Calculated properties

Q: What does TM give for the Fe_Mo defect in hexagonal Mo-Ir compound MoIr3 [P6_3/mmc] (1 in 6) (remark: doubtful: it includes the strain energy of another functional's geometry)?
A: The ΔE_sub is 0.94 eV.

Task: estimate the hybrid DFT (HSE06) result for a (11-20)-oriented rhombohedral Ba-Cu compound BaCu surface [R-3m] (4.4 Å film).
Answer: electron work function 2.39 eV
In the lab, BaCu (P63/mmc) shows a work function of 2.5 eV.

Task: estimate the DFT-PBEsol result for the neutral Ge_S defect (5-fold site) in triclinic Ge6S3SeTe2 [P1] (24-atom cell, from the pure elements).
Answer: defect formation energy 1.49 eV

Q: What does DFT (r2SCAN) give for Hg substituting for Au in AuAg3 [I4/mmm] (1 in 8)?
A: The DOS near E_F (about ±0.4 eV) is 0.256 states/eV per atom.

Task: estimate the r2SCAN+rVV10 result for a (010)-oriented orthorhombic GeSe surface [Imm2] (15.8 Å film).
Answer: VBM depth below vacuum 5.29 eV
Experiment gives GeSe (orthorhombic layered, Pnma) an ionisation energy of 5.48 eV (XPS).

Q: What does hybrid DFT (HSE06) give for Ca3InN3 [P63/m]?
A: The lattice constant a is 7.417 Å, the c-axis length is 5.049 Å, the D_calc is 3.826 g/cc, the average nearest-neighbor distance ⟨d_NN⟩ is 2.229 Å and the minimum nearest-neighbour distance is 2.094 Å.

Q: What does DFT (r2SCAN) give for the neutral Si_Zn defect (site 3 of 3) in tetragonal ordered SrZn2Ge0.5Si1.5 [P-4m2] (30-atom cell)?
A: The DOS near E_F (about ±0.4 eV) is 0.184 states/eV per atom.

Q: What does r2SCAN+D3(BJ)-ATM give for the Sb_Te defect in orthorhombic ordered ZnS0.75Te0.25 [Amm2] (1 in 4)?
A: The total magnetic moment per cell is 0.926 μB and the largest on-site spin moment is 0.206 μB.

Task: estimate the hybrid DFT (HSE06) result for monoclinic FeSb2F8 [C2/m].
Answer: lattice constant a 9.600 Å, unit cell dimension b 7.084 Å, c-axis length 5.387 Å, D_calc 4.319 g/cc, average nearest-neighbor distance ⟨d_NN⟩ 2.014 Å and Sb–neighbour distance averaged over the 8 closest atoms 2.545 Å

Q: What does DFT-PBEsol give for Ir substituting for In in Nb3In [Pm-3n] (1 in 8) (remark: doubtful)?
A: The ΔE_sub is -1.71 eV.

Q: What does hybrid DFT (HSE06) give for the neutral Ni_i defect in trigonal thallium nickel gallium fluoride TlNiGaF6 [P312] (27-atom cell, from the pure elements)?
A: The defect formation energy is 2.59 eV.

Task: estimate the DFT (r2SCAN) result for a (001)-oriented tetragonal Ti-Mo compound Ti2Mo surface [I4/mmm] (4.7 Å film).
Answer: surface energy γ 1.53 J/m2

Q: What does optB88-vdW give for the neutral Sc_Al defect in rhombohedral Sc-Ag-Zn-Al compound Sc4AgZn2Al [R-3m] (32-atom cell, from the pure elements) (remark: doubtful: it includes the strain energy of another functional's geometry)?
A: The defect formation energy is 1.83 eV.

Task: estimate the DFT-PBEsol result for the Li_Zn defect in monoclinic Mg-Zn-Al compound Mg6ZnAl [C2/m] (1 in 4).
Answer: DOS near E_F (about ±0.4 eV) 0.391 states/eV per atom

Q: What does r2SCAN-L give for the Zn_Ge defect in tetragonal palladium germanide Pd2Ge [I4/mmm] (1 in 8)?
A: The DOS near E_F (about ±0.4 eV) is 0.429 states/eV per atom.

Q: What does hybrid DFT (HSE06) give for trigonal molybdenum chromium nitride Mo7CrN8 [P3m1]?
A: The DOS near E_F (about ±0.4 eV) is 0.283 states/eV per atom.

Task: estimate the PBEsol+D3(BJ) result for a (100)-oriented monoclinic Ag-Al compound Ag3Al surface [C2/m] (10.0 Å film).
Answer: electron work function 4.37 eV

Task: estimate the DFT-PBEsol result for the neutral Ca_Si defect (site 2 of 3) in tetragonal calcium ruthenium platinum silicide Ca2RuPt3Si4 [P-4m2] (40-atom cell).
Answer: DOS near E_F (about ±0.4 eV) 0.380 states/eV per atom

Q: What does optB86b-vdW give for the Re_In defect (3-fold site) in rhombohedral indium selenide In3Se4 [R-3m] (1 in 12)?
A: The DOS near E_F (about ±0.4 eV) is 0.307 states/eV per atom, the spin polarization ratio near the Fermi energy is -6.60 %, the total magnetic moment per cell is 1.48 μB and the largest on-site spin moment is 1.083 μB.

Q: What does DFT (LDA) give for ZrTi7C4 [Pm]?
A: The DOS near E_F (about ±0.4 eV) is 0.651 states/eV per atom.

Task: estimate the HSE12 result for a nanosheet of rhombohedral hafnium zirconium tin sulfide HfZrSnS6 [R3] (1 layer).
Answer: calculated minimum vertical band gap 2.349 eV

Q: What does DFT (r2SCAN) give for monoclinic Cu2CdGeSSe3 [Cm]?
A: The CBM effective mass is 0.06 m_0.

Task: estimate the DFT (r2SCAN) result for a (010)-oriented orthorhombic thallium cadmium iodide Tl3Cd2I7 surface [Pbam] (14.7 Å film) (remark: doubtful: it includes the strain energy of another functional's geometry).
Answer: surface energy γ 0.10 J/m2

Q: What does DFT (r2SCAN) give for a (100)-oriented tetragonal ordered Cs0.5Rb0.5HCl2 surface [I422] (3.6 Å film)?
A: The electron affinity is 1.18 eV.

Q: What does PBEsol+DMFT give for the Si_Nb defect in cubic BaNbO3 (1 in 7)?
A: The maximum long-time d-shell magnetic moment in the paramagnetic phase is 0.213 μB and the max. instantaneous d moment is 1.490 μB.

Task: estimate the r2SCAN+rVV10 result for a neutral Pt vacancy (next to 5 Se and 1 Te) in Pt4SSe4Te3 [Cm] (24-atom cell, from the pure elements).
Answer: defect formation energy 2.59 eV

Q: What does DFT (r2SCAN) give for the neutral V_Ag defect (site 1 of 2) in orthorhombic CaAg2TeSe4 [Imma] (32-atom cell)?
A: The DOS near E_F (about ±0.4 eV) is 0.349 states/eV per atom.

Task: estimate the DFT-PBEsol result for a (11-20)-oriented rhombohedral Au-Sn-Bi compound AuSn2Bi surface [R-3m] (8.5 Å film) (remark: doubtful).
Answer: DOS near E_F (about ±0.2 eV) 0.509 states/eV per atom

Q: What does r2SCAN+D3(BJ) give for a nanosheet of monoclinic ordered Hf0.5Ti0.5S2 [C2/m] (4 layers)?
A: The cleavage energy is 0.40 J/m2.

Task: estimate the DFT (r2SCAN) result for a neutral Sr vacancy in SrPdZnGa2 [I-4m2] (25-atom cell).
Answer: DOS near E_F (about ±0.4 eV) 0.424 states/eV per atom

Q: What does r2SCAN+D3(BJ) give for monoclinic ordered HfSe0.5S1.5 [Pm]?
A: The atomic volume is 23.4 A^3/atom.

Q: What does DFT-PBEsol give for the Ga_Nb defect in B-Nb2O5 [C2/c] (1 in 8)?
A: The ΔE_sub is 7.58 eV.